Calculated properties

Formula, Symmetry, Case, Method, Remark, Result, observed
MgNi2O3, "P-3m1, trigonal", -, PBEsol, doubtful: the gap is so narrow that the bands may be inverted, directionally averaged hole effective mass (harmonic mean) 1.389 m_0, -
TaNb4N5, "R-3m, rhombohedral", at p = 4 GPa, PBEsol, -, lattice parameter a 3.086 Å; c 37.74 Å; density ρ 9.963 g/cm3; avg. NN distance rNN 2.174 Å; shortest Ta–neighbor distance in the first coordination shell 2.162 Å; maximum distance from Ta to its first-shell neighbors 2.162 Å, -
Li4Zn4AsP3, P-43m, -, r2SCAN, -, ΔHf -0.65 eV/atom, -
W2GeSi3, "C2/m, monoclinic", +1% axial strain in the [100] direction, PBEsol, -, lattice parameter a 9.232 Å; b lattice parameter 9.131 Å; c 4.574 Å; density ρ 10.46 g/cm3; avg. NN distance rNN 2.619 Å; shortest W–neighbor distance in the first coordination shell 2.612 Å, -
In2AuSb, "F-43m, cubic", -, PBEsol, without LO-TO splitting, maximum zone-center phonon frequency (no LO-TO splitting) 102 1/cm, -
TaNb2VO10, "Pm, monoclinic", +1.5% axial strain in the [100] direction, r2SCAN+D3(BJ), -, maximum distance from Ta to its first-shell neighbors 2.165 Å; mean strain normal to the load axis -0.660 %, -
GeSb2Se2Te2, "I-4m2, tetragonal", -, PBE, -, ΔHf -0.06 eV/atom, -
HfTiS4, P-3m1, +1.2% uniaxial strain along [0001], LDA (VWN), doubtful: the gap is so narrow that the bands may be crossed or inverted, calculated bandgap energy 0.08 eV, -
ZrNbF6, "Fm-3m, cubic", +0.5% biaxial strain parallel to (111), PW91, -, average volume per atom 18.3 Å³ per atom, -
WC-type MoN, P-6m2, +1.6% biaxial strain in the (0001) plane, LDA, -, average volume per atom 10.0 Å³ per atom, unstrained MoN (P63mc): volume = 10.01 Å³/atom (diffraction)
Al5InN4As2, "Cm, monoclinic", -, PBEsol, -, lattice parameter a 12.77 Å; b lattice parameter 3.451 Å; c 8.208 Å; density ρ 4.312 g/cm3; avg. NN distance rNN 2.026 Å; β angle of the conventional unit cell 104.0 degrees, -
Fe, Fm-3m, -, PBE, doubtful, average volume per atom 10.3 Å³ per atom, volume = 11.58 Å³/atom (diffraction)
RuIrCo, "P3m1, trigonal", -1% axial strain in the [11-20] direction, PBEsol, -, lattice parameter a 2.641 Å; c 6.336 Å; density ρ 15.38 g/cm3; avg. NN distance rNN 2.553 Å; shortest Ru–neighbor distance in the first coordination shell 2.535 Å; maximum distance from Ru to its first-shell neighbors 2.683 Å, -
Al3NSb2, "P3m1, trigonal", -, PBE, -, density of states within about 0.2 eV of the Fermi energy 0.237 states/eV per atom, -
GeSi3O8, "Immm, orthorhombic", -, r2SCAN, -, ΔHf -2.59 eV/atom, -
Li4YSbO6, "C2, monoclinic", -, PBEsol, -, average volume per atom 10.2 Å³ per atom, -
Ge3Si, "P3m1, trigonal", -1.5% axial strain in the [0001] direction, Tersoff (force field), -, average volume per atom 21.7 Å³ per atom, -
RhCu2Al3, Fmm2, -, MACE-MPA-0 (machine-learned potential), -, lowest Γ-point phonon frequency excluding acoustic modes (imaginary reported as negative) -35.89 1/cm, -
ZrSiO4, "P-3m1, trigonal", -, HSE06, -, calculated Eg (direct) 5.327 eV, -
CdSn5O6, "P4mm, tetragonal", -, PBE+D3(BJ), -, average volume per atom 17.6 Å³ per atom, -
Ta5Fe4Sn4, "I4/m, tetragonal", -, PBE, -, average volume per atom 17.9 Å³ per atom, -
Mg2VFeO5, "C2, monoclinic", -, r2SCAN, -, net magnetic moment μ 0.22 μB per atom, -
InGa3B2N6, "P3m1, trigonal", -, HSE06@PBE, -, calculated Eg (direct) 2.052 eV, -
SnGe6SeTe6, "Cm, monoclinic", -, PBE, -, average volume per atom 28.2 Å³ per atom, -